DFT results

* calcite-type FeCO3: BEEF-vdW stiffness matrix element C33 119 GPa, stiffness matrix element C44 29.1 GPa, stiffness matrix element C66 40.3 GPa; vs experiment: C33 125 GPa (by Brillouin spectroscopy), C44 41 GPa (by Brillouin spectroscopy), C66 59 GPa (give or take 3, by Brillouin spectroscopy)
* cubic GeTe: HSEsol a 5.894 Å; vs experiment: a = 6 Å (cubic rock-salt)
* Cs2W3O9(TeO3) in P63: B3LYP ion-clamped dielectric constant 3.70
* CoCr2O4 spinel, geometry optimized at the r²SCAN+U level: r2SCAN+U with independent particles and G0W0's gap, at long wavelengths refr. index 2.27, optical birefringence 0.000